First-principles data

Compound	Space group	experiment	Method	Remark	Computed energy gap [eV]
Mn3Pt	Pm-3m, #221	band gap 0 eV (cubic L1_2, metallic, no gap)	DFT (PBEsol)	not the ground state	0.00